BaMgI4 (space group I-4, No. 82) / r2SCAN+rVV10 / V/N 42.2 A^3/atom
NiB (space group Pnma) / PBE / V/N 8.1 A^3/atom; vs experiment: NiB (Cmcm): volume = 8.02 Å³/atom (diffraction)
HfTa5SnSb (space group Pmm2, No. 25) / r2SCAN / magnetic moment per atom 0.00 μ_B/atom
RbAg3S2 (space group C2/m, No. 12) / PBE / magnetic moment per atom 0.00 μ_B/atom